{"formula": "cadmium telluride (CdTe)", "case": "(110)-oriented surface, 20.6 Å film", "xc": "PBEsol", "CBM depth below vacuum [eV]": 4.20, "lab value": "CdTe (cubic, F-43m): electron affinity = 4.28 eV"}
{"formula": "(111)-oriented vacancy-ordered double perovskite cesium tellurium chloride surface", "case": "6.0 Å film", "xc": "PBEsol+D3", "CBM depth below vacuum [eV]": 3.46}
{"formula": "anatase-type ZrO2", "sg": "I41/amd", "case": "(110) surface, 5.6 Å film", "xc": "HSE06@PBE", "CBM depth below vacuum [eV]": 2.00, "lab value": "ZrO2 (phase not stated): electron affinity = 2.5 eV"}
{"formula": "(11-20)-oriented Ga2In3As5 surface", "sg": "R3m", "case": "6.3 Å film", "xc": "HSE06+D4", "CBM depth below vacuum [eV]": 4.37}
{"formula": "Na2CuInP2", "case": "(001) thin film, about 7 Å thick", "xc": "LDA", "CBM depth below vacuum [eV]": 2.50}
{"formula": "(100)-oriented beta-gallium oxide surface", "case": "12.1 Å film", "xc": "PBEsol", "CBM depth below vacuum [eV]": 5.16, "lab value": "electron affinity = 4 eV (single crystal, (100) face, photoemission spectroscopy)"}
{"formula": "K2PtSi2", "sg": "P-3m1", "case": "(11-20) surface, 5.7 Å film", "xc": "HSE06", "CBM depth below vacuum [eV]": 2.43}
{"formula": "(100)-oriented PbZnPF surface", "sg": "P4/nmm", "case": "4.0 Å film", "xc": "PBEsol", "CBM depth below vacuum [eV]": 3.06}
{"formula": "(11-20)-oriented CsRbI2 surface", "sg": "R-3m", "case": "10.8 Å film", "xc": "PBE", "CBM depth below vacuum [eV]": 1.79}
{"formula": "(11-20)-oriented MgZn4SSe4 surface", "sg": "R3m", "case": "4.0 Å film", "xc": "BLYP", "CBM depth below vacuum [eV]": 2.80}
{"formula": "alpha-NaS", "sg": "P-62m", "case": "(10-10) surface, 4.4 Å film", "xc": "PBE", "CBM depth below vacuum [eV]": 2.36}
{"formula": "(11-20)-oriented CuPt-ordered In2AsSb surface", "case": "6.7 Å film", "xc": "PBE", "CBM depth below vacuum [eV]": 4.32}
{"formula": "(010)-oriented Ca4PAsI2 surface", "sg": "C2/m", "case": "6.5 Å film", "xc": "LDA", "CBM depth below vacuum [eV]": 2.65}
{"formula": "lithium bismuthate (LiBiO3)", "sg": "R-3c", "case": "(11-20)-oriented surface, 8.2 Å film", "xc": "TPSS", "CBM depth below vacuum [eV]": 6.99}
{"formula": "InAlPAs", "sg": "R3m", "case": "(11-20) surface, 6.1 Å film", "xc": "HSE06", "CBM depth below vacuum [eV]": 4.64}
{"formula": "InGa2P3", "sg": "Cmc21", "case": "(110) surface, 3.9 Å film", "xc": "PBE", "CBM depth below vacuum [eV]": 3.52}
{"formula": "α-tin monoxide", "case": "free-standing 2D crystal, 2 layers", "xc": "LDA", "CBM depth below vacuum [eV]": 3.64, "lab value": "SnO (P4/nmm): electron affinity = 3.8 eV (printed film about 4 nm thick, UPS)"}
{"formula": "CdTeMoO6", "sg": "P-421m", "case": "free-standing 2D crystal, 2 layers", "xc": "PBE+D3(BJ)", "CBM depth below vacuum [eV]": 4.93}
{"formula": "MgO", "sg": "Fm-3m", "case": "(110) surface, 14.9 Å film", "xc": "PBE", "CBM depth below vacuum [eV]": 2.53, "lab value": "MgO (Fm-3m): electron affinity = 1.2 eV"}
{"formula": "titanium dioxide (TiO2)", "sg": "P3121", "case": "(10-11)-oriented surface, 7.8 Å film", "xc": "r2SCAN", "CBM depth below vacuum [eV]": 4.42, "lab value": "TiO2 (phase not stated): electron affinity = 4.1 eV"}
{"formula": "SnSi2Ge3", "sg": "Imm2", "case": "(010) surface, 12.0 Å film, hydrogen-capped", "xc": "SCAN", "CBM depth below vacuum [eV]": 3.51}
{"formula": "(010)-oriented Bi2Sb2SeTe5 surface", "sg": "Cm", "case": "8.6 Å film", "xc": "PBEsol", "CBM depth below vacuum [eV]": 4.29}
{"formula": "scheelite-type BaWO4", "sg": "I41/a", "case": "(001) surface, 9.7 Å film", "xc": "HSE06@PBE", "CBM depth below vacuum [eV]": 1.90}
{"formula": "(11-20)-oriented CdZnSe2 surface", "sg": "P3m1", "case": "6.3 Å film", "xc": "PBE", "CBM depth below vacuum [eV]": 3.97}
{"formula": "wurtzite InAs", "sg": "P63mc", "case": "(10-10) surface, 15.1 Å film", "xc": "TPSS", "CBM depth below vacuum [eV]": 4.43, "lab value": "InAs (F-43m): electron affinity = 4.9 eV"}
{"formula": "(010)-oriented monoclinic zinc tungstate surface", "case": "11.4 Å film", "xc": "MS2", "CBM depth below vacuum [eV]": 4.14}
{"formula": "(001)-oriented scheelite-type zirconium germanate surface", "case": "10.5 Å film", "xc": "r2SCAN", "CBM depth below vacuum [eV]": 3.39}
{"formula": "BN", "sg": "P-6m2", "case": "sheet, 1 layer", "xc": "HSE06@PBE", "CBM depth below vacuum [eV]": 0.98, "lab value": "BN (cubic, F-43m): electron affinity = -0.3 eV"}
{"formula": "(110)-oriented rocksalt barium oxide surface", "case": "6.0 Å film", "xc": "HSE06@PBE", "CBM depth below vacuum [eV]": 1.43, "lab value": "BaO (Fm-3m): electron affinity = 0.57 eV"}
{"formula": "SrCaTi2O6", "case": "(100) thin film, about 8 Å thick, with S for the outermost O", "xc": "PBE", "CBM depth below vacuum [eV]": 5.64}
{"formula": "(11-20)-oriented MgZnO2 surface", "sg": "R3m", "case": "8.1 Å film", "xc": "r2SCAN", "CBM depth below vacuum [eV]": 3.29}
{"formula": "magnesium metagermanate (MgGeO3)", "sg": "C2/m", "case": "(001)-oriented surface, 17.8 Å film", "xc": "LDA", "CBM depth below vacuum [eV]": 4.99}